Simulation summary

A neutral arsenic-on-tin antisite in rhombohedral cadmium tin arsenide (R-3m) (28-atom supercell) was studied in PBEsol, where its density of states within about 0.4 eV of the Fermi level equals 0.508 states/eV per atom.
Experimentally, Nb4N5 (I4/m) has a volume of 11.28 Å³/atom (diffraction). tetragonal Nb4N5 (I4/m) was studied in PBE, where its volume equals 11.3 Å³ per atom.
A film, in (0001) orientation, of silicon nitride (film thickness ~7 Å) was studied in PBEsol, where its electron affinity equals 3.89 eV.
A boron dopant on a silicon site in tetragonal silica (I4/mcm) (site fraction 1/8) was studied in RPBE+D3, where its net spin moment of the cell equals 0.999 μB and its largest spin moment on one atom equals 0.131 μB.
Within PBE, the (010) surface of SnSi3CGe3 (Cm) (7.7 Å film) is found to have a work function of 4.82 eV.
A gallium dopant on a silicon site (next to 2 C) in orthorhombic Si3CGe2 (Imm2) (doped with 6.67% gallium, biaxially strained by +1.6% in the ordered crystal's own (001) plane) was studied in GFN1-xTB (tight binding), where its density of states within about 0.4 eV of the Fermi level equals 0.109 states/eV per atom.
Within PBE, the (110) surface of GaPO4 (C2221) (5.0 Å film) is found to have an ionization potential of 8.14 eV.
Measurements on Pt3Ti (Pm-3m) find a volume of 14.80 Å³/atom (diffraction). Within PBEsol, L12 Pt3Ti is found to have a volume of 14.8 Å³ per atom.
As measured, Mg0.25Zn0.75O (alloy, P63mc) has a band gap of 3.83 eV (film, optical absorption). cubic ordered Mg0.25Zn0.75O (P-43m) was studied in PBE0@PBE, where its calculated band gap equals 3.73 eV.
Within PBEsol, cubic Ba4SO3 (Pm-3m) is found to have an energy of formation of -2.32 eV per atom.
IrRhAl2 (P4/mmm) was studied in PBEsol, where its energy of formation equals -1.02 eV per atom.
A (010)-oriented surface of orthorhombic TaAgK2S4 (Fddd) (16.9 Å thick film) was studied in LAK, where its electron affinity equals 3.08 eV.
Within PBEsol, an arsenic dopant on a germanium site (9-fold site) in trigonal Pd6Ge2Si (P3) (site fraction 1/6) is found to have a density of states within about 0.4 eV of the Fermi level of 0.190 states/eV per atom.
A sheet of BiSbSe2Te (R3m) (1 layer) was studied in PBEsol (remark: doubtful: it includes the strain energy of another functional's geometry), where its energy of formation equals -0.21 eV per atom.
triclinic Zn2NiCuS8 (P-1) was studied in revTPSS, where its density of states within about 0.4 eV of the Fermi level equals 0.392 states/eV per atom.
A (001)-oriented surface of C11b niobium disilicide (I4/mmm) (8.2 Å thick film) was studied in r²SCAN (remark: doubtful: it includes the strain energy of another functional's geometry), where its surface energy equals 1.85 J/m².
Within HSE06+D3(BJ), a (100)-oriented surface of orthorhombic ordered Zr0.5Ti0.5O2 (Pmn21) (7.8 Å thick film) is found to have an electron affinity of 2.89 eV.
Cu substituting for Mg in MgZnO2 (P4/mmm) (1 in 8) was studied in PBEsol, where its lattice constant a equals 3.020 Å, its lattice constant c equals 4.199 Å, its mean distance from the doped site to its 6 nearest neighbours equals 2.139 Å and its change in volume per atom equals 0.156 %.
Experimentally, undoped InGaZnO4 (R-3m) has a band gap of 3.27 eV (powder, optical gap). A nitrogen dopant on an oxygen site (next to 3 In and 1 Zn) in rhombohedral IGZO (R3m) (site fraction 1/16) was studied in HSE06, where its calculated widest gap near the Fermi level equals 1.500 eV, its calculated gap between filled and empty levels equals 0.000 eV, its net spin moment of the cell equals 1 μB and its largest spin moment on one atom equals 0.567 μB.
Within PBEsol, orthorhombic Ti3CN2 (Immm) is found to have a calculated band gap of 0.00 eV.
Within PBE, a chromium dopant on an iron site in L12 FeNi3 (Pm-3m) (site fraction 1/8) is found to have a lattice constant a of 3.545 Å, a mean distance from the doped site to its 12 nearest neighbours of 2.517 Å and a change in volume per atom of 0.104 %.
Within PET-OMAD-S (machine-learned potential), a (010)-oriented surface of orthorhombic ordered RuGe0.5Si0.5 (Pmn21) (11.7 Å thick film) is found to have a surface energy of 2.21 J/m².
Within PBEsol, monoclinic ordered Mg0.25Cd0.75O (Pm) (remark: doubtful: the gap is so narrow that the bands may be crossed or inverted) is found to have a calculated band gap of 0.07 eV.
Within PBEsol, trigonal Ge6SiC (P3m1) is found to have a lattice constant a of 3.803 Å, a lattice constant c of 12.55 Å, a density of 5.026 g/cm³, a mean distance to the nearest neighbour of 2.262 Å and a shortest distance between two atoms of 1.981 Å.